DFT results

With MACE-MPA-0 (machine-learned potential), we obtain for Cr2MoCN2 in Amm2 a volume of 8.8 Å³ per atom.

Calculations on Ca2SbTaO6 in I4/m with PET-OMat-S (machine-learned potential) yield a lowest optical phonon at the zone centre (negative if imaginary) of -186.0 cm⁻¹.

Calculations on vacancy-ordered double perovskite ZrRb2Cl6 with LDA yield a volume of 26.0 Å³ per atom. Experimentally, it has a volume of 29.29 Å³/atom (diffraction).

With PBEsol, we obtain for rock-salt TaC (-2.4% biaxial strain in the (001) plane) (remark: without LO-TO splitting) a highest zone-center phonon of 649 cm⁻¹.

Calculations on CsCl-type AuTi with PBE yield a bulk modulus of 134 GPa.

With PBE+U, we obtain for Zn4FeO5 in P1 a formation energy of -1.70 eV per atom.

With PBE, we obtain for Ta3B2Si in P-3m1 (+2.4% uniaxial strain along [0001], other dimensions held) a density of states within about 0.2 eV of the Fermi level of 0.427 states/eV per atom.

With LDA, we obtain for AlFe2O4 spinel a density of states within about 0.4 eV of the Fermi level of 0.391 states/eV per atom, a spin polarisation near the Fermi level of -82.81 % and a largest spin moment on one atom of 3.927 μB.

With SevenNet-0 (machine-learned potential), we obtain for GaPtMn in P63/mmc (-0.8% biaxial strain in the (0001) plane) an energy relative to the unstrained cell of 1.434 meV/atom and a mean in-plane stress, positive in tension of -1.938 GPa.

Calculations on ZnSnMgO3 in P4mm with rev-vdW-DF2 yield a volume of 16.3 Å³ per atom.

Calculations on Sn2C3Si3 in P3m1 with PBEsol yield a density of 4.845 g/cm³, a mean distance to the nearest neighbour of 1.995 Å, a lattice constant a of 3.206 Å, a lattice constant c of 13.77 Å and a mean distance from the C site to its 4 nearest neighbours of 2.014 Å.

With PET-OMat-S (machine-learned potential), we obtain for Ni3MoGe2Si2 in Pm a lowest optical phonon at the zone centre (negative if imaginary) of 109.3 cm⁻¹.

With PBE, we obtain for GaInCu2O4 in P-3m1 (-2.4% biaxial strain in the (0001) plane) a theoretical smallest direct gap of 0.917 eV.

Calculations on BiCo3InS2 in R-3m (-1.5% biaxial strain in the (0001) plane) with PBE yield a density of states within about 0.2 eV of the Fermi level of 0.381 states/eV per atom, a spin polarisation near the Fermi level of 53.22 % and a largest spin moment on one atom of 0.332 μB.

With PET-MAD-S 1.6 (machine-learned potential), we obtain for In2Ga3As5 in R3m (+2% biaxial strain in the (0001) plane) an energy relative to the unstrained cell of 7.376 meV/atom and a mean in-plane stress, positive in tension of 2.347 GPa.

With PBEsol, we obtain for Si8C3Ge5 in Cm (+1.2% biaxial strain in the (001) plane) a longest distance from C to its first shell of neighbours of 2.131 Å and a strain normal to the (001) plane of -2.825 %.

With PBE, we obtain for HfZrS4 in Pmmn a volume of 20.6 Å³ per atom.

Calculations on Ni3Fe in R-3m (-2% biaxial strain in the (0001) plane) with EAM (force field) yield an energy relative to the unstrained cell of 10.86 meV/atom and a mean in-plane stress, positive in tension of -8.278 GPa.

With r2SCAN, we obtain for CrVLi2O4 in C2/m a magnetic moment of 0.00 μB per atom.

Calculations on Zr2CaSrO6 in Imm2 with PBE yield a theoretical smallest direct gap of 3.705 eV.

Calculations on TiWO4 in Cmmm (+1% uniaxial strain along [010]) with PET-MAD-S 1.6 (machine-learned potential) yield an energy relative to the unstrained cell of 1.441 meV/atom and a uniaxial stress, positive in tension of 4.256 GPa.

Calculations on YIn3Sc4N8 in Pm with revTPSS yield a volume of 12.4 Å³ per atom.

With MACE-MPA-0 (machine-learned potential), we obtain for ZrSnPb2S2O4 in I4/m a volume of 17.5 Å³ per atom.

Calculations on InGaO3 in C2/m with r²SCAN+D4 (remark: doubtful: it includes the strain energy of another functional's geometry) yield a formation energy of -1.91 eV per atom.

Calculations on SnTiCa2O6 in I4/m with rigid-ion Morse (force field) (remark: without LO-TO splitting) yield a highest zone-center phonon of 889 cm⁻¹.

Calculations on NiCo3Si8 in Cmmm (+0.5% biaxial strain in the (001) plane) with LDA yield a lattice constant a of 7.538 Å, a lattice constant b of 10.64 Å, a lattice constant c of 3.723 Å, a density of 5.117 g/cm³, a mean distance to the nearest neighbour of 2.289 Å and a shortest distance from Co to its first shell of neighbours of 2.285 Å.

Calculations on Al3NiCo2 in P-3m1 with PBE yield a volume of 11.8 Å³ per atom.

Calculations on Ti3Sr2BaO9 in P-3m1 with r2SCAN yield a volume of 12.3 Å³ per atom.

Calculations on Ga3AlP4 in Amm2 (+1% biaxial strain in the (001) plane) with GFN1-xTB (tight binding) yield a volume of 22.4 Å³ per atom.

Calculations on GaInN2 in P3m1 with GFN1-xTB (tight binding) (remark: without LO-TO splitting) yield a highest zone-center phonon of 465 cm⁻¹.

With PBE, we obtain for Al2AsSb in P-4m2 (remark: doubtful) a static dielectric constant of 13.0.

Calculations on ZnSnO3 in R32 (+1% biaxial strain in the (0001) plane) with PBEsol+D3 yield an energy relative to the unstrained cell of 2.266 meV/atom and a mean in-plane stress, positive in tension of 3.257 GPa.